DFT results

SrY4Si3O13 (P-3) / hybrid DFT (HSE06) / calculated bandgap: 6.48 eV
CsLiMoO4 (F-43m) / hybrid DFT (HSE06) / calculated bandgap: 5.99 eV [experiment: optical gap = 4.2 eV (single crystal, optical absorption edge)]
NaSn2I3Br2 (Cmcm) / hybrid DFT (HSE06) / calculated bandgap: 1.90 eV
Hf7TeO16 (C2) / hybrid DFT (HSE06) / calculated bandgap: 5.23 eV
cubic barium zirconate (Pm-3m) / DD-r²SCANH with spin-orbit coupling / calculated bandgap: 5.57 eV [experiment: band gap = 5.02 eV (powder, diffuse reflectance)]
Mo6Ni3GaN2 (P21) / DFT (r2SCAN) / calculated bandgap: 0.00 eV
Sr3SnNb8O24 (P1) / hybrid DFT (HSE06) / calculated bandgap: 3.03 eV
Cs2Mg2Mo3O12 (P213) / hybrid DFT (HSE06) / calculated bandgap: 5.82 eV
indium arsenide (InAs) (P42/mnm) / DFT (r2SCAN) / calculated bandgap: 0.21 eV [experiment: InAs (F-43m): band gap = 0.35 eV (300 K)]
TlTi2CO2 (P63/mmc) / DFT (r2SCAN) / calculated bandgap: 0.00 eV
cubic indium germanate / DFT (r2SCAN) / calculated bandgap: 2.03 eV [experiment: In2Ge2O7 (C2/m): band gap = 4.43 eV]
zinc disulfide (ZnS2) (Pa-3) / DD-r²SCANH with spin-orbit coupling / calculated bandgap: 2.68 eV [experiment: band gap = 2.7 eV]
CsCuMoS4 (I-4) / hybrid DFT (HSE06) / calculated bandgap: 2.17 eV
mercury telluride (HgTe) (Pnma) / G0W0 with spin-orbit coupling / calculated bandgap: 0.93 eV [experiment: HgTe (F-43m): band gap = 0.0 eV (300 K)]
AlGeSe (R-3m) / G0W0 with spin-orbit coupling / calculated bandgap: 1.60 eV
AlV2O4 (R-3m) / DFT (r2SCAN) / calculated bandgap: 0.00 eV
Al6F19 (P1) / an optimally tuned hybrid / calculated bandgap: 11.38 eV
ZnAl2SiP4 (I-42m) / DD-r²SCANH with spin-orbit coupling / calculated bandgap: 2.32 eV
Zn3BeAl8O16 (I-42d) / hybrid DFT (HSE06) / calculated bandgap: 6.43 eV
ScWN3 (C2/c) / hybrid DFT (HSE06) / calculated bandgap: 2.90 eV
Mg3Ru(SO4)4 (C2/m) / hybrid DFT (HSE06) / calculated bandgap: 3.54 eV
BaPbS4 (C2) / HSE06 with spin-orbit coupling / calculated bandgap: 2.23 eV
beta-MnTe2O5 / r²SCAN+U / calculated bandgap: 2.19 eV
NiPt2P6 (Pbca) / hybrid DFT (HSE06) / calculated bandgap: 0.39 eV